DFT results

rhombohedral BaTiO3 (R3m), ε_biax = +0.8% in the (10-10) plane by rigid-ion Morse (force field) → atomic volume 13.0 Å³/atom; vs observed: unstrained BaTiO3 (R3m): volume 12.83 Å³/atom (diffraction)
GeSi9 (R3m) by Tersoff (force field) (remark: without LO-TO splitting) → highest-frequency Γ mode without LO–TO splitting 530 1/cm